Simulation summary

According to r2SCAN+D3(BJ), substitutional aluminum on the gallium site (site 4 of 6) in Ga6Te3SeS2 (Cm, No. 8) (1 of 18 replaced) has a computed widest band gap in the vicinity of the Fermi level of 1.526 eV and a computed E_LUMO − E_HOMO of 1.526 eV.

According to r2SCAN+D3(BJ), a two-dimensional crystal of As2O3 has a computed widest band gap in the vicinity of the Fermi level of 4.210 eV and a computed E_LUMO − E_HOMO of 4.210 eV.

At the DFT-HSE06 level, a neutral Ta-on-Cu antisite (site 2 of 2) in KCu2TaSe4 (Pm) (32-atom cell) shows a computed widest band gap in the vicinity of the Fermi level of 1.419 eV and a computed E_LUMO − E_HOMO of 1.419 eV.

At the B3PW91 level, a neutral titanium vacancy defect (site 1 of 2) in Zn2Ti3O8 (C2/m, No. 12) (simulation box of 26 atoms) (remark: doubtful: the cell, or its vacuum, may be too small for this result) shows a computed widest band gap in the vicinity of the Fermi level of 1.508 eV and a computed E_LUMO − E_HOMO of 1.361 eV.

At the r2SCAN+D4 level, Na3Sr3La3O2F16 (P1, No. 1) (mid pair) shows a computed widest band gap in the vicinity of the Fermi level of 3.846 eV and a computed E_LUMO − E_HOMO of 1.756 eV.

At the DFT-HSE06 level, Ga4AlN5 (Imm2, No. 44) shows a computed widest band gap in the vicinity of the Fermi level of 3.437 eV and a computed E_LUMO − E_HOMO of 3.437 eV. Experimentally, Al0.2Ga0.8N (alloy, wurtzite, P63mc) has a band gap of 3.88 eV (film, 295 K, optical transmission).

According to M06-SX, substitutional aluminum on the boron site (site 2 of 3) in KB3S5 (P1, No. 1) (1 of 12 replaced) has a computed widest band gap in the vicinity of the Fermi level of 3.804 eV and a computed E_LUMO − E_HOMO of 3.804 eV.

At the DFT-HSE06 level, a neutral fluorine vacancy defect (site 1 of 2) in Li2PbF6 (R3, No. 146) (simulation box of 36 atoms) shows a computed widest band gap in the vicinity of the Fermi level of 2.966 eV, a computed E_LUMO − E_HOMO of 1.713 eV, a net magnetic moment of the simulation cell (spin only) of 1 μB and a maximum local spin moment of 0.189 μB.

According to DFT-HSE06, Sb substituting for Pb (6-fold site) in Pb3O4 (P42/mbc) (1 in 12) has a computed widest band gap in the vicinity of the Fermi level of 1.289 eV and a computed E_LUMO − E_HOMO of 0.000 eV. As measured, undoped Pb3O4 (red lead, P42/mbc) has a band gap of 2.14 eV.

According to DD-PBE0, a neutral chlorine vacancy defect in RbLiTeCl6 (P312, No. 149) (simulation box of 27 atoms) has a computed widest band gap in the vicinity of the Fermi level of 3.222 eV, a computed E_LUMO − E_HOMO of 3.222 eV, a net magnetic moment of the simulation cell (spin only) of 1 μB and a maximum local spin moment of 0.543 μB.

At the r2SCANh level, a neutral magnesium-on-tin antisite defect (site 1 of 2) in MgPb3Sn2Se6 (P3m1, No. 156) (simulation box of 36 atoms) shows a computed widest band gap in the vicinity of the Fermi level of 1.012 eV and a computed E_LUMO − E_HOMO of 1.012 eV.

According to DFT-HSE06, a neutral silver vacancy defect in chalcopyrite AgAlS2 (simulation box of 40 atoms) has a computed widest band gap in the vicinity of the Fermi level of 3.252 eV and a computed E_LUMO − E_HOMO of 0.000 eV. In experiments on undoped AgAlS2 (chalcopyrite, I-42d), the band gap is 3.13 eV.

At the evGW@r2SCAN level, a neutral native tin interstitial in ZnSnSi2O7 (C2/c, No. 15) (simulation box of 44 atoms) shows a computed widest band gap in the vicinity of the Fermi level of 3.991 eV and a computed E_LUMO − E_HOMO of 3.991 eV.

According to SOGGA11-X, Ga14PbAl10N25 (P1, No. 1) has a computed widest band gap in the vicinity of the Fermi level of 2.500 eV, a computed E_LUMO − E_HOMO of 2.355 eV and a maximum local spin moment of 0.178 μB.

At the DFT-HSE06 level, substitutional iodine on the selenium site in Ag2CdSiS3Se (Cm, No. 8) (1 of 4 replaced) shows a computed widest band gap in the vicinity of the Fermi level of 1.592 eV and a computed E_LUMO − E_HOMO of 0.000 eV.

According to DFT-HSE06, Ag3TaSe2Te2 (Cmm2) has a computed widest band gap in the vicinity of the Fermi level of 1.961 eV and a computed E_LUMO − E_HOMO of 1.961 eV.

According to DFT-HSE06, a neutral H interstitial in ZrTiGe2O8 (Cm) (36-atom cell) has a computed widest band gap in the vicinity of the Fermi level of 3.293 eV, a computed E_LUMO − E_HOMO of 1.545 eV, a net magnetic moment of the simulation cell (spin only) of 1 μB and a maximum local spin moment of 0.701 μB.

According to DFT-HSE06, substitutional bismuth on the tin site in Ca2SnTe3 (Immm, No. 71) (11.1% Bi doping) has a computed widest band gap in the vicinity of the Fermi level of 1.211 eV and a computed E_LUMO − E_HOMO of 0.000 eV.

According to DFT-HSE06, a neutral gallium vacancy defect (next to 3 P and 1 Sb) in Ga4P2AsSb (Pm, No. 6) (simulation box of 32 atoms) has a computed widest band gap in the vicinity of the Fermi level of 0.473 eV and a computed E_LUMO − E_HOMO of 0.000 eV.

At the LC-ωPBE level, Cs2Mn3Te4 (Ibam, No. 72) (remark: not the ground state) shows a computed widest band gap in the vicinity of the Fermi level of 6.539 eV, a computed E_LUMO − E_HOMO of 6.539 eV and a maximum local spin moment of 4.676 μB.

According to HISS, Ru substituting for Ge in rutile GeO2 (P42/mnm) (1 in 16) has a computed widest band gap in the vicinity of the Fermi level of 3.948 eV, a computed E_LUMO − E_HOMO of 3.948 eV, a net magnetic moment of the simulation cell (spin only) of 2 μB and a maximum local spin moment of 1.359 μB. In the lab, undoped GeO2 (rutile, P42/mnm) shows a band gap of 4.68 eV (10 K, optical absorption).

According to optB88-vdW, Mo2S2SeTe (P-6m2, No. 187) has a computed widest band gap in the vicinity of the Fermi level of 0.228 eV and a computed E_LUMO − E_HOMO of 0.228 eV.

According to PBEsol0, a neutral polonium vacancy defect in Rb5AuO2Po (P4/mmm, No. 123) (simulation box of 36 atoms) has a computed widest band gap in the vicinity of the Fermi level of 1.478 eV and a computed E_LUMO − E_HOMO of 0.986 eV.

At the DFT-HSE06 level, Al2B4N3P3 (C222, No. 21) shows a computed widest band gap in the vicinity of the Fermi level of 1.038 eV and a computed E_LUMO − E_HOMO of 1.038 eV.